Calculated properties

Crystal  Symmetry  expt.  Theory  Cell volume per atom [Å³ per atom]
Ba3HfZrO7  #63  -  MACE-MPA-0 (machine-learned potential)  16.5
Ba2ZnSeO6  Fm-3m  -  BLYP+D3(BJ)  13.5
Ta2Nb5  I4/mmm  -  MACE-MPA-0 (machine-learned potential)  18.3
FeNb2O6  C2/m  FeNb2O6 (Pbcn): volume 11.43 Å³/atom (diffraction)  GGA-PBEsol  12.1
Sc3BiTe2  Immm  -  PET-OMat-S (machine-learned potential)  26.2
CoNi2Si3  #11  -  r²SCAN  11.2
NaCd2InS4  #121  -  WC  25.5
Tl2HgBr4  #12  -  HSE  37.4
Ga2TeS  #12  -  r2SCAN+D3(BJ)  26.6
FeNi4  C2/m  -  PET-OMat-S (machine-learned potential)  10.9
SrMg2Zn2O5  #12  -  GGA-PBEsol  11.3
Cs2KCr3Te6  C2/m  -  r²SCAN  32.1
GePTe3  #11  -  rev-vdW-DF2  26.8
PtAuAl2  P21/c  -  r²SCAN  16.4
TiTa2NbC4  #123  -  PET-OMat-S (machine-learned potential)  11.0
Zn2PAt  #122  -  PET-MAD-S 1.6 (machine-learned potential)  26.6